{"formula": "K2NaBiO4", "sg": "P2/c", "xc": "GGA-PBE", "magnetic moment [μB/atom]": 0.00}
{"formula": "LiBePS4", "sg": "No. 112", "xc": "r2SCAN+rVV10", "theoretical band gap [eV]": 2.49}
{"formula": "KAuBr4", "sg": "No. 140", "xc": "GGA-PBE", "formation energy [eV/atom]": -0.72, "lab value": "KAuBr4 (P21/c): formation enthalpy -486.1 kJ/mol (isoperibol solution calorimetry)"}
{"formula": "Hf3Ir2Pt13Sn2", "sg": "No. 10", "xc": "GGA-PBE", "magnetic moment [μB/atom]": 0.00}
{"formula": "WAl4", "sg": "No. 8", "xc": "r2SCAN meta-GGA", "volume [Å³/atom]": 15.8}
{"formula": "LiAgCo2O4", "sg": "No. 194", "xc": "r2SCAN+U", "remark": "without LO-TO splitting", "highest zone-center phonon [cm-1]": 710}
{"formula": "Ba4Mn3O9", "sg": "No. 44", "xc": "r2SCAN+U", "theoretical band gap [eV]": 2.00}
{"formula": "Mn4NiRh2Pd", "sg": "P4/mmm", "xc": "r2SCAN meta-GGA", "largest atomic moment [μB]": 3.97, "size of the spin polarisation at Fermi level [%]": 39, "lead of parallel spins over the best other order [meV per magnetic atom]": 5}
{"formula": "KRuF4", "sg": "No. 14", "xc": "r2SCAN meta-GGA", "remark": "the magnetic order is undecided", "largest atomic moment [μB]": 0.63, "magnetisation [T]": 0.13, "lead of parallel spins over the best other order [meV per magnetic atom]": 0.0}
{"formula": "Ni2(PO4)Cl", "sg": "No. 141", "xc": "r2SCAN+U", "volume [Å³/atom]": 12.5}
{"formula": "Ba2CuMoO6", "sg": "No. 139", "xc": "r2SCAN meta-GGA", "volume [Å³/atom]": 13.4}
{"formula": "LiMn3O4", "sg": "No. 12", "xc": "r2SCAN+U", "density [g/cm³]": 4.86, "energy above competing phases [meV/atom]": 29, "states at Fermi level [per eV per atom]": 0.15}
{"formula": "RbHg2F6", "sg": "No. 83", "xc": "r2SCANh", "theoretical band gap [eV]": 0.00}
{"formula": "LiCrTeS", "sg": "No. 109", "xc": "GGA-PBE", "volume [Å³/atom]": 19.1}
{"formula": "SbSeOF7", "sg": "No. 1", "xc": "r2SCAN+D4", "theoretical least direct gap [eV]": 5.66}
{"formula": "CuTiCl6", "sg": "No. 2", "xc": "HSE06 hybrid DFT", "band gap by HSE06 [eV]": 2.10}
{"formula": "CeZrSb", "sg": "No. 139", "xc": "r2SCAN meta-GGA", "largest atomic moment [μB]": 1.22, "magnetisation [T]": 0.00, "size of the spin polarisation at Fermi level [%]": 0.0, "lead of parallel spins over the best other order [meV per magnetic atom]": -10}
{"formula": "CsNaLa2O4", "sg": "P-1", "xc": "r2SCAN+rVV10", "magnetic moment [μB/atom]": 0.00}
{"formula": "KCuZnAs4", "sg": "No. 119", "xc": "r2SCAN+rVV10", "magnetic moment [μB/atom]": 0.00}
{"formula": "ordered Hg0.5Cd0.5S", "sg": "No. 156", "xc": "r2SCAN+rVV10", "shear modulus [GPa]": 14, "Young's modulus [GPa]": 40}
{"formula": "CsNa2Pb2Cl7", "sg": "No. 139", "xc": "HSE06 hybrid DFT", "theoretical band gap [eV]": 3.16}
{"formula": "Ca2GeSiN4", "sg": "No. 7", "xc": "r2SCAN meta-GGA", "volume [Å³/atom]": 13.0}
{"formula": "NiAs-type TiAs", "sg": "P63/mmc", "xc": "PBEsol+DMFT at 600 K with a fixed double counting", "magnetic ions' share of the states at the poorer edge of the gap by DMFT, taken as 0 if there is no gap or a wide band sets it [%]": 0.0}
{"formula": "K3NiO3", "sg": "No. 12", "xc": "r2SCAN meta-GGA", "density [g/cm³]": 3.07, "energy above competing phases [meV/atom]": -32, "cohesive energy [eV/atom]": 3.60}
{"formula": "yttrium metaborate", "sg": "No. 4", "xc": "r2SCAN meta-GGA", "volume [Å³/atom]": 8.4}
{"formula": "Y2Mn7O10", "sg": "C2/m", "xc": "r2SCAN+U", "density [g/cm³]": 5.04, "energy above competing phases [meV/atom]": 52}
{"formula": "CdI2-type iridium ditelluride", "xc": "r2SCAN+rVV10", "volume [Å³/atom]": 24.4, "lab value": "IrTe2 (C2): volume 23.77 Å³/atom (100 K, diffraction)"}
{"formula": "Sr(BrO3)2", "sg": "Fdd2", "xc": "r2SCAN meta-GGA", "magnetic moment [μB/atom]": 0.00}
{"formula": "NaIr2B2", "sg": "No. 70", "xc": "r2SCAN meta-GGA", "volume [Å³/atom]": 14.3}
{"formula": "YbHO", "sg": "No. 216", "xc": "GGA-PBEsol", "energy to lift an f electron into the empty bands, in the Hubbard-I limit [eV]": 6.9}
{"formula": "lanthanum oxide iodide", "sg": "No. 129", "xc": "HSE06 hybrid DFT", "theoretical band gap [eV]": 4.59, "lab value": "optical gap 4.82 eV (powder, diffuse reflectance edge)"}
{"formula": "MgWRu8", "sg": "Amm2", "xc": "r2SCAN meta-GGA", "magnetic moment [μB/atom]": 0.00}